{"compound": "Hf2GeSiO8", "space_group": "Cmmm", "method": "MACE-MPA-0 (machine-learned potential)", "atomic volume [A^3/atom]": 11}
{"compound": "ordered GeSe0.25S0.75", "space_group": "R3m, #160", "method": "DFT-PBE", "atomic volume [A^3/atom]": 22}
{"compound": "ordered Sn0.5Ge0.25Si0.25", "space_group": "P-4m2, #115", "system": "+0.5% [110] uniaxial strain", "method": "GFN1-xTB (tight binding)", "atomic volume [A^3/atom]": 28}
{"compound": "STAS (Sr3Al3Si2TaO14)", "method": "DFT-PBEsol", "atomic volume [A^3/atom]": 13}
{"compound": "Ni2CuAl3", "space_group": "P4mm, #99", "system": "+2.4% [001] uniaxial strain", "method": "DFT-PBEsol", "atomic volume [A^3/atom]": 12}
{"compound": "SrPdZnGe2", "space_group": "I-4m2, #119", "system": "-1.5% [100] uniaxial strain", "method": "DFT-PBEsol", "atomic volume [A^3/atom]": 19}
{"compound": "LiSrLaHf3O9", "space_group": "P3m1", "method": "DFT-PBE", "atomic volume [A^3/atom]": 14}
{"compound": "EuGe2-type barium silicide", "system": "(0001) biaxial strain, ε = -1.5%", "method": "revPBE", "atomic volume [A^3/atom]": 26, "lab value": "unstrained BaSi2 (P-3m1): volume 25.20 Å³/atom (diffraction)"}
{"compound": "ordered Sn0.2Ge0.8Te", "space_group": "Cm, #8", "system": "(001) biaxial strain, ε = -1.2%", "method": "PET-OMat-S (machine-learned potential)", "atomic volume [A^3/atom]": 29}
{"compound": "SrCuO2", "space_group": "Cmcm, #63", "method": "DFT (LDA)", "atomic volume [A^3/atom]": 14}
{"compound": "CaF2", "space_group": "P42/mnm", "system": "+2.4% biaxial strain in the (001) plane", "method": "PET-MAD-S 1.6+D3(BJ) (machine-learned potential)", "atomic volume [A^3/atom]": 16, "lab value": "unstrained CaF2 (Fm-3m): volume 13.50 Å³/atom (100 K, diffraction)"}
{"compound": "alpha-manganese monotelluride", "space_group": "P63/mmc, #194", "method": "PET-OMat-S (machine-learned potential)", "remark": "not the ground state", "atomic volume [A^3/atom]": 23, "lab value": "volume 25.08 Å³/atom (diffraction)"}
{"compound": "Co2NiAg", "space_group": "R3m, #160", "method": "MACE-MPA-0 (machine-learned potential)", "atomic volume [A^3/atom]": 13}
{"compound": "CdZn3S4", "space_group": "P3m1", "method": "PET-OMAD-S (machine-learned potential)", "atomic volume [A^3/atom]": 21}
{"compound": "sarcopside-type Ni3P2O8", "space_group": "P21/c", "system": "+3% uniaxial strain along [010]", "method": "PET-OMat-S (machine-learned potential)", "atomic volume [A^3/atom]": 11, "lab value": "unstrained Ni3P2O8 (P21/c): volume 10.65 Å³/atom (diffraction)"}
{"compound": "Pb2SeTe", "space_group": "R-3m", "method": "DFT-PBEsol", "atomic volume [A^3/atom]": 31}
{"compound": "CdSn3O4", "space_group": "P4mm", "method": "MACE-MPA-0+D3(BJ) (machine-learned potential)", "atomic volume [A^3/atom]": 18}
{"compound": "PtPd2NiGe4", "space_group": "Pm, #6", "method": "DFT-PBE", "atomic volume [A^3/atom]": 16}
{"compound": "α-quartz GeO2", "space_group": "P3221", "method": "PET-MAD-S 1.6 (machine-learned potential)", "atomic volume [A^3/atom]": 14, "lab value": "volume 13.54 Å³/atom (298 K, diffraction)"}
{"compound": "TaIrO4", "space_group": "P21/c, #14", "method": "DFT (LDA)", "atomic volume [A^3/atom]": 10}
{"compound": "CuPt-ordered InAs0.5Sb0.5", "method": "PET-OMat-S (machine-learned potential)", "atomic volume [A^3/atom]": 33}
{"compound": "RbBiO2", "space_group": "R-3m, #166", "method": "BLYP", "atomic volume [A^3/atom]": 20}
{"compound": "TaSbO5", "space_group": "P2/m, #10", "method": "AM05", "atomic volume [A^3/atom]": 14}
{"compound": "Ca2BiNbO6", "space_group": "P4/mmm, #123", "method": "MACE-MPA-0 (machine-learned potential)", "atomic volume [A^3/atom]": 15}
{"compound": "Mn3FeC3", "space_group": "Cmcm", "method": "DFT-PBE", "atomic volume [A^3/atom]": 8}
{"compound": "ordered W0.5Mo0.5Co3", "space_group": "P-6m2, #187", "system": "(0001) biaxial strain, ε = -0.5%", "method": "DFT-PBEsol", "atomic volume [A^3/atom]": 11}
{"compound": "Nb2CN", "space_group": "P4/nmm, #129", "method": "PET-OMAD-S (machine-learned potential)", "atomic volume [A^3/atom]": 11}
{"compound": "Lu2FeAl3", "space_group": "R-3m, #166", "method": "PET-OMat-S (machine-learned potential)", "atomic volume [A^3/atom]": 18}
{"compound": "Sr2SnZrO6", "space_group": "P4/mmm, #123", "method": "DFT-PBE", "atomic volume [A^3/atom]": 14}
{"compound": "B2 MnZn", "space_group": "Pm-3m, #221", "method": "DFT-PBE", "atomic volume [A^3/atom]": 14, "lab value": "volume 14.47 Å³/atom (diffraction)"}
{"compound": "ordered Ta0.5Nb0.5O2", "space_group": "P21/c, #14", "system": "(100) biaxial strain, ε = +2.4%", "method": "SevenNet-l3i5 (machine-learned potential)", "atomic volume [A^3/atom]": 12}
{"compound": "TaPbSe2", "space_group": "P-6m2, #187", "system": "-3% [11-20] uniaxial strain", "method": "PET-MAD-S 1.6 (machine-learned potential)", "atomic volume [A^3/atom]": 24, "lab value": "unstrained TaPbSe2 (P-6m2): volume 23.96 Å³/atom (diffraction)"}